DFT results

spinel ZnGa2O4 (Fd-3m) | HSE | B (HSE06): 196 GPa | HSE06 shear modulus G: 89 GPa | Young's modulus E from the HSE06 hybrid functional: 232 GPa [expt.: bulk modulus 233 GPa (spinel), Young's modulus 227 GPa (polycrystal)]
Ti$_2$VC$_2$(01$\bar{1}$5) slab (#166) | r²SCAN | E$_{vac}$ − E$_F$: 3.93 eV
CdAsP (#33) | a search for surface states (r²SCAN) (remark: may differ on a face or cut of like energy) | calculated intrusion of empty surface bands into the bulk gap: 0.00 eV | calculated band gap narrowing due to occupied surface states: 0.00 eV | calculated portion of the bandgap spanned by surface states: 0.00 eV
WRu$_3$(10$\bar{1}$0) slab (#187) | r²SCAN | surface energy σ: 2.87 J/m2